MACE-MPA-0 (machine-learned potential) gives Li7Mn5O12 (P2/m, No. 10) (under biaxial strain of -2% in the (100) plane) a mean atomic volume of 8.9 A^3/atom.
r²SCAN predicts that ordered Mg0.5Zn0.5O (C2/m, No. 12) has a mean atomic volume of 9.5 A^3/atom.
PET-OMAD-S (machine-learned potential) predicts that RbInBiH (R3m, No. 160) has a mean atomic volume of 31.3 A^3/atom.
MEAM (force field) gives VPd3 (Fmmm, No. 69) (under biaxial strain of +2% in the (001) plane) a mean atomic volume of 14.7 A^3/atom. Experiment gives unstrained VPd3 (I4/mmm) a volume of 14.34 Å³/atom (diffraction).
GGA-PBEsol gives WAl2OF5 (I4mm, No. 107) a mean atomic volume of 16.7 A^3/atom.
mBEEF predicts that W3Cr2 (P4/mmm) has a mean atomic volume of 13.8 A^3/atom.
r²SCAN gives Sc3Ni (Cmcm, No. 63) (under biaxial strain of -3% in the (001) plane) a mean atomic volume of 20.1 A^3/atom.
GGA-PBEsol predicts that Co6BGa2 (P-62m, No. 189) (AFM, alternating (0001) planes) has a mean atomic volume of 10.4 A^3/atom.
HSE predicts that ordered Rb0.5Li0.5HBrCl (C2, No. 5) (C2 ordering, 44% unlike pairs) has a mean atomic volume of 27.7 A^3/atom.
PET-MAD-S 1.6 (machine-learned potential) gives PbSn4S5 (R-3m, No. 166) a mean atomic volume of 25.2 A^3/atom.
GGA-PBEsol predicts that Cu7Ru (Fm-3m, No. 225) has a mean atomic volume of 11.8 A^3/atom.
MACE-MPA-0 (machine-learned potential) gives FePt2Ni6 (C2/m, No. 12) a mean atomic volume of 12.3 A^3/atom.
GGA-PBEsol gives CaMg5GaSn (C2/c, No. 15) a mean atomic volume of 24.0 A^3/atom.
HSE06+D3 gives C10H8N2S2 (P21/c, No. 14) (P = 0.5 GPa) a mean atomic volume of 10.5 A^3/atom. In experiments on C10H8N2S2 (P21/c) at ambient pressure, the volume is 10.94 Å³/atom (153 K, diffraction).
OFR2 gives ScAuGa (P-6m2, No. 187) a mean atomic volume of 17.9 A^3/atom.
rVV10 predicts that C14N2H6SeS (P1, No. 1) (P = 1.5 GPa) has a mean atomic volume of 10.4 A^3/atom.
GGA-PBEsol predicts that zinc diphosphide (R3m, No. 160) (under biaxial strain of +1% in the (11-20) plane) has a mean atomic volume of 15.6 A^3/atom. Experimentally, unstrained ZnP2 (P41212) has a volume of 19.99 Å³/atom (diffraction).
rev-vdW-DF2 gives AsS2 (C2/m, No. 12) (+1% strain applied along the [010] axis) (remark: doubtful: the cell may not be fully relaxed) a mean atomic volume of 22.9 A^3/atom.
PET-OMat-S+D3(BJ) (machine-learned potential) gives monoclinic Cu2SiS3 (under biaxial strain of +1.5% in the (001) plane) a mean atomic volume of 17.4 A^3/atom.
r²SCAN gives Y4LaIn3O12 (P-1, No. 2) a mean atomic volume of 13.8 A^3/atom.
GGA-PBEsol predicts that Cd2Zn4Se3S3 (P1, No. 1) has a mean atomic volume of 22.4 A^3/atom.
rev-vdW-DF2 predicts that ordered In0.375Ga0.625Se0.625S0.375 (P3m1, No. 156) has a mean atomic volume of 25.5 A^3/atom.
MACE-MPA-0 (machine-learned potential) predicts that TaTiAl10 (R-3, No. 148) (under biaxial strain of -0.5% in the (11-20) plane) has a mean atomic volume of 15.7 A^3/atom.
PET-MAD-S 1.6 (machine-learned potential) gives lanthanum yttrium oxide (R-3, No. 148) (under biaxial strain of +1.5% in the (11-20) plane) a mean atomic volume of 16.3 A^3/atom.